With r2SCAN+rVV10, we obtain for BeTe [R-3m] a gap slope with pressure of -84.6 meV/GPa, a theoretical gap slope with log volume of 1.89 eV, a theoretical least direct gap slope with log volume of -0.92 eV and a hydrostatic bulk modulus of 22.4 GPa. In the lab, BeTe (zinc blende (B3), F-43m) shows a bulk modulus of 66.8 GPa (powder, 300 K). Calculations on TlPO3 [P-421c] with r2SCAN yield a gap slope with pressure of 1.7 meV/GPa, a theoretical gap slope with log volume of -0.05 eV, a theoretical least direct gap slope with log volume of -0.21 eV and a hydrostatic bulk modulus of 27.6 GPa.